{"formula": "MoNi3 intermetallic", "sg": "No. 223", "xc": "r2SCAN meta-GGA", "volume [Å³ per atom]": 12, "experimental value": "MoNi3 (Pmmn): volume 11.90 Å³/atom (diffraction)"}
{"formula": "Mn3Si", "sg": "Pm-3n", "case": "at 6 GPa", "xc": "DFT (PBEsol)", "volume [Å³ per atom]": 10, "experimental value": "Mn3Si (Fm-3m) at ambient pressure: volume 11.71 Å³/atom (diffraction)"}
{"formula": "Rb2PuCl6", "sg": "P-3m1", "xc": "HISS", "volume [Å³ per atom]": 31, "experimental value": "Rb2PuCl6 (P63mc): volume 31.11 Å³/atom (diffraction)"}
{"formula": "TaTiMoPd intermetallic", "sg": "No. 99", "xc": "r2SCAN meta-GGA", "volume [Å³ per atom]": 16}
{"formula": "ScHfGa4 intermetallic", "sg": "No. 216", "xc": "r2SCAN meta-GGA", "volume [Å³ per atom]": 17}
{"formula": "PbSi6C3Ge4", "sg": "No. 44", "xc": "r2SCAN meta-GGA", "volume [Å³ per atom]": 18}
{"formula": "MgHg2Zn2Te5", "sg": "C2", "xc": "r2SCAN meta-GGA", "volume [Å³ per atom]": 32}
{"formula": "Ti5Ni3Pd3Al intermetallic", "sg": "No. 44", "case": "at 12 gigapascals", "xc": "DFT (PBEsol)", "volume [Å³ per atom]": 13}
{"formula": "platinum palladium selenide PtPd2Se6", "sg": "No. 12", "xc": "rVV10", "volume [Å³ per atom]": 21}
{"formula": "VAu6Ni intermetallic", "sg": "No. 123", "xc": "PET-OMat-S (machine-learned potential)", "volume [Å³ per atom]": 17}
{"formula": "zinc zirconium oxide Zn2Zr3O8", "sg": "No. 12", "xc": "r2SCAN meta-GGA", "volume [Å³ per atom]": 13}
{"formula": "RbCdCO3F", "sg": "P-6m2", "xc": "DFT (PBEsol)", "volume [Å³ per atom]": 15, "experimental value": "RbCdCO3F (P-6c2): volume 15.23 Å³/atom (293 K, diffraction)"}
{"formula": "CuAg4Zn4 intermetallic", "sg": "No. 139", "xc": "DFT (PBEsol)", "volume [Å³ per atom]": 15}
{"formula": "sodium mercury gallium sulfide NaHg2GaS4", "sg": "No. 42", "xc": "PET-OMat-S (machine-learned potential)", "volume [Å³ per atom]": 25}
{"formula": "magnesium cadmium zinc sulfide Mg2CdZnS4", "sg": "No. 8", "case": "at 3 gigapascals", "xc": "r2SCAN meta-GGA", "volume [Å³ per atom]": 22}
{"formula": "Cu5Au5Sn2 intermetallic", "sg": "No. 3", "case": "at 5 gigapascals", "xc": "HSEsol", "volume [Å³ per atom]": 15}